DFT results

Crystal; Symmetry; System; Method; Remark; Result; expt.
NaAgF2; P2_1/m; +2% uniaxial strain along [100], other dimensions held; r2SCAN+D3(BJ); -; "minimum optical phonon frequency ω_min at the Γ point (imaginary modes negative) 67.58 cm-1; average electronic part of the relative permittivity 2.855; direction-averaged n(0) 1.690"; -
YHfP2; R-3m; -; HSE06; -; minimum optical phonon frequency ω_min at the Γ point (imaginary modes negative) 127.1 cm-1; -
In5AlP4Sb2; P3m1; -0.75% uniaxial strain along [1-100]; vdW-DF3-opt1; -; theoretical electronic band gap 0.00 eV; -
N2S3O2; C2/c; -; r2SCAN+D3(BJ); without LO-TO splitting; ω_max(Γ) 1209 cm-1; -
ordered Mg0.25Zn0.25Hg0.5S; Cm; -; r2SCAN; -; mean atomic volume 23.5 Å³ per atom; -
ordered LuTe0.5S0.5; R3m; on the lattice of Sc2TeS; PET-MAD-S 1.6 (machine-learned potential); without LO-TO splitting; ω_max(Γ) 337 cm-1; -
Rh2Pt; Immm; -; PBEsol; -; mean atomic volume 14.0 Å³ per atom; -
B2Al3P2As3; R3m; -; PET-MAD-S 1.6 (machine-learned potential); -; formation energy -0.26 eV/atom; -
K2SeO4; I4/mmm; -; HSE06; -; theoretical min. direct gap 2.777 eV; -
ordered Hg0.2Zn0.8Te0.8S0.2; I-4; -; DSH; -; theoretical min. direct gap 1.979 eV; -
hR24-tungsten triboride; -; -; PBEsol; -; "electronic DOS in a window of about ±0.2 eV centered on the Fermi energy 0.101 states/eV per atom; G_VRH 248.2 GPa; Young's modulus (Voigt–Reuss–Hill average) 583.9 GPa; single-crystal elastic constant C11 652.8 GPa; single-crystal elastic constant C12 108.7 GPa; single-crystal elastic constant C13 179.1 GPa"; -
LuAP; R-3c; -; rMS-RPBEl; -; mean atomic volume 10.1 Å³ per atom; -
TiNbAu; P4/nmm; -; HSE06; -; minimum optical phonon frequency ω_min at the Γ point (imaginary modes negative) 87.91 cm-1; -
chalcopyrite CdSiAs2; I-42d; +3% shear strain between [110] and [001]; PBEsol; -; minimum optical phonon frequency ω_min at the Γ point (imaginary modes negative) 44.67 cm-1; -
Al6PAs5; C222; -; PBEsol; without LO-TO splitting; ω_max(Γ) 414 cm-1; -
SrMn2Sb2; P-3m1; +2% biaxial strain in the (0001) plane, other dimensions held; AM05; not the ground state; magnetic moment per atom 1.50 μB per atom; -
Hf3S5Te; R3; -; rev-vdW-DF2; -; mean atomic volume 24.1 Å³ per atom; -
barium metaniobate; C2/m; -0.8% uniaxial strain along [001]; r2SCAN; without LO-TO splitting; ω_max(Γ) 852 cm-1; -
SrLuCuS3; Cmcm; -; r2SCAN+SOC; -; mean atomic volume 21.0 Å³ per atom; volume 21.15 Å³/atom (298 K, diffraction)
MgCaO2; Pmmn; -; optB88-vdW; -; formation energy -3.27 eV/atom; -
Ca3InO; Pm-3m; at 2 GPa; MACE-MPA-0 (machine-learned potential); -; mean atomic volume 22.8 Å³ per atom; -
LuGa4AlP6; P3m1; -; HSE06; -; "theoretical min. direct gap 2.337 eV; hole effective mass (harmonic mean over directions) 0.343 m_e"; -
B5N4Sb; Imm2; on the lattice of B5N4As; N12; doubtful: it relaxed to a cell whose proportions differ from the given one's by over 8%; electronic DOS in a window of about ±0.2 eV centered on the Fermi energy 0.106 states/eV per atom; -
GaAl5SbAs5; P3m1; -1.5% biaxial strain in the (0001) plane; PBEsol; -; mean atomic volume 23.3 Å³ per atom; -
MgZn3O4; P-4m2; on the lattice of CdZn3O4; vdW-DF2; without LO-TO splitting; ω_max(Γ) 510 cm-1; -
Ni9Cu2Ag; C2/m; -; HSEsol; -; "electronic DOS in a window of about ±0.4 eV centered on the Fermi energy 0.228 states/eV per atom; spin polarisation in the vicinity of the Fermi level -3.02 %; highest spin moment of any atom 1.047 μ_B; energy relative to the composition-weighted average of Ni3Cu and Ni3Ag in their R-3m forms -2.315 meV per atom"; -
SrMgC2O6; R-3; -; r2SCAN; -; low-frequency dielectric constant 8.8; -
MnFe2Ni; R-3m; -; BEEF-vdW; -; magnetic moment per atom 2.26 μB per atom; -
ordered HfPtSe3.5Te0.5; P3m1; at 2 GPa; vdW-DF3-opt1; -; theoretical electronic band gap 0.00 eV; -
Cu2Al5; C2/m; -; r2SCAN; -; room-temperature resistivity 5.1 μΩ·cm; -
BaCu4As2; Cmmm; -; MS-PBEl; -; electronic DOS in a window of about ±0.2 eV centered on the Fermi energy 0.371 states/eV per atom; -
In3Al2N2P3; R3m; -; vdW-DF-cx; doubtful: it includes the strain energy of another functional's geometry; formation energy -0.32 eV/atom; -